Simulation summary

crystal & space group & system & theory & remark & result & measured \\
\hline
trigonal C6 Ta5 Ti1 & P$\bar{3}$m1, trigonal & - & PBE & - & mean atomic volume 11 Å3/atom & - \\
MnFePtNi9 & P4mm & +2% biaxial strain in the (110) plane & r²SCAN & - & net magnetization 1.2 μB/atom & - \\
tetragonal Al2 Eu2 Ge1 S7 & P$\bar{4}$2$_1$m, tetragonal & - & PBE+U & - & unit-cell edge length a 9.718 Å; cell parameter along the c axis 6.363 Å & - \\
tetragonal Mn1 Ni9 Pt1 Ru1 & P4mm, tetragonal & - & PBEsol & - & average DOS within approximately ±0.4 eV of the Fermi level 1.496 states/eV per atom; spin polarization near the Fermi level -5.66 %; maximum site-projected spin moment 3.164 μB & - \\
rhombohedral As1 Co1 O3 & R3c, rhombohedral & +3% biaxial strain in the (0001) plane, other dimensions held & MACE-MPA-0 (machine-learned potential) & doubtful: it relaxed to a cell whose proportions differ from the given one's by over 8% & energy relative to the unstrained structure 14.59 meV atom⁻¹; average in-plane stress (tensile positive) 5.510 GPa & - \\
orthorhombic dirubidium trisulfide (Rb$_2$S$_3$) & Cmc2$_1$, orthorhombic & -1% biaxial strain in the (100) plane & PBE & - & mean atomic volume 32 Å3/atom & unstrained Rb2S3 (Cmc21): volume = 30.28 Å³/atom (diffraction) \\
orthorhombic As3 B3 Ga1 Sb1 & Ima2, orthorhombic & Cm order with 42% unlike pairs & PBE+D3(BJ) & doubtful: it includes the strain energy of another functional's geometry & E$_f$ 0.2 eV per atom & - \\
monoclinic N6 Nb2 Ta3 V1 & Pm, monoclinic & -3% biaxial strain in the (100) plane & rVV10 & - & average DOS within approximately ±0.4 eV of the Fermi level 0.116 states/eV per atom & - \\
rhombohedral Mg6 O7 Zn1 & R$\bar{3}$m, rhombohedral & -1% uniaxial strain along [11-20] & HSE06+D4 & - & computed E$_g$ 5.4 eV & - \\
orthorhombic Al2 N4 Sc1 Y1 & Pmm2, orthorhombic & -3% biaxial strain in the (001) plane & PBE & - & unit-cell edge length a 2.987 Å; b-axis lattice constant 4.454 Å; cell parameter along the c axis 6.280 Å; crystal density 4.847 g cm⁻³; mean NN distance 2.082 Å; smallest first-neighbour distance of nitrogen 2.002 Å & - \\
trigonal C2 Hf1 Si1 & P3m1, trigonal & - & MACE-MPA-0 (machine-learned potential) & - & mean atomic volume 13 Å3/atom & - \\
GaAlSb2 & P-4m2 & - & LDA & - & mean atomic volume 28 Å3/atom & - \\
4H-metallic silver & - & started as P63/mmc & SCC-DFTB (tight binding) & - & mean atomic volume 19 Å3/atom & volume = 18.04 Å³/atom (diffraction) \\
KCrP2O7 & C2 & on the lattice of KCrAs2O7 & HSE06 & - & net magnetization 0.3 μB/atom & - \\
trigonal Se1 Te3 Ti1 W1 & P3m1, trigonal & at 1 GPa & rev-vdW-DF2 & - & unit-cell edge length a 3.557 Å; cell parameter along the c axis 13.29 Å; crystal density 7.909 g cm⁻³; mean NN distance 2.680 Å; smallest first-neighbour distance of tellurium 2.735 Å; longest Te–X distance (X = first-shell neighbor) 2.787 Å & - \\
CrVTe4 & Imma & at 2 GPa & PBE & - & unit-cell edge length a 7.282 Å; b-axis lattice constant 7.804 Å; cell parameter along the c axis 10.76 Å; crystal density 6.663 g cm⁻³; mean NN distance 2.693 Å; ⟨d⟩ from the Te site to its 3 NNs 2.695 Å & - \\
Ag2Pb & Fm-3m & - & PW91 & - & computed E$_g$ 0.0 eV & - \\
trigonal Pb6 S5 Se1 & P$\bar{3}$m1, trigonal & +2.4% biaxial strain in the (0001) plane, other dimensions held & PBE & - & computed E$_g$ 0.5 eV & - \\
orthorhombic Cd1 Hg2 Se3 & C222, orthorhombic & - & Stillinger-Weber (force field) & - & mean atomic volume 28 Å3/atom & - \\
orthorhombic Fe1 Mn1 Ni3 Pd3 & Pmmm, orthorhombic & at 4.5 GPa & WC & - & net magnetization 1.2 μB/atom & - \\
orthorhombic As1 Cd1 Mg2 P1 & Pmm2, orthorhombic & -3.6% uniaxial strain along [010] & PBEsol & - & longest As–X distance (X = first-shell neighbor) 2.751 Å; mean lateral strain ε$_{lat}$ 0.932 % & - \\
tetragonal Ga1 Nb1 O6 Pb2 & P4/mmm, tetragonal & - & MACE-MPA-0 (machine-learned potential) & - & E$_f$ -2.0 eV per atom & - \\
orthorhombic Ag4 Mn1 O3 & Ama2, orthorhombic & - & PBE+U & - & unit-cell edge length a 7.918 Å; b-axis lattice constant 5.987 Å; cell parameter along the c axis 10.70 Å & - \\
monoclinic Ba5 Cr5 O14 & C2/m, monoclinic & - & PBE+U & - & mean atomic volume 15 Å3/atom & - \\
3R-molybdenum(IV) selenide & - & -2% biaxial strain in the (0001) plane & PBE+D3(BJ) & - & unit-cell edge length a 3.218 Å; cell parameter along the c axis 19.22 Å; crystal density 7.338 g cm⁻³; mean NN distance 2.516 Å; smallest first-neighbour distance of selenium 2.515 Å; longest Se–X distance (X = first-shell neighbor) 2.517 Å & unstrained MoSe2 (2H, P63/mmc): density = 6.98 g/cm³; unstrained MoSe2 (3R, R3m): a = 3.292, c = 19.392 Å \\
rhombohedral C1 In2 Te1 & R3m, rhombohedral & +1.5% biaxial strain in the (0001) plane & PW91 & - & computed E$_g$ 0.0 eV & - \\
Heusler TiNi$_2$Al & - & - & PBEsol & - & mean atomic volume 12 Å3/atom & - \\
rhombohedral Al2 Bi1 O6 Ru1 & R3, rhombohedral & on the lattice of BiRuFe2O6 & SCAN & - & average DOS within approximately ±0.2 eV of the Fermi level 0.628 states/eV per atom; maximum site-projected spin moment 0.000 μB & - \\
tetragonal Al2 Hf1 Ni1 & I4/mmm, tetragonal & at 4.5 GPa & PBEsol & - & average DOS within approximately ±0.2 eV of the Fermi level 0.625 states/eV per atom & - \\
trigonal Hf1 Se8 Zr3 & P$\bar{3}$m1, trigonal & +1.5% biaxial strain in the (0001) plane, other dimensions held & HSEsol & - & computed E$_g$ 0.7 eV & - \\
trigonal Al1 Ga1 N2 & P3m1, trigonal & - & GW (G0W0 from LDA) & - & computed E$_g$ 4.1 eV & - \\
trigonal C1 Nb1 Ta1 & P3m1, trigonal & - & MACE-MPA-0 (machine-learned potential) & without LO-TO splitting & highest-frequency Γ mode without LO–TO splitting 560 cm⁻¹ & - \\